Computed values

H-type La2Si2O7 (space group P-1), +1.5% uniaxial strain along [010] / PET-MAD-S 1.6 (machine-learned potential) / volume 13.3 Å^3/atom [measured: unstrained La2Si2O7 (P-1): volume 13.17 Å³/atom (diffraction)]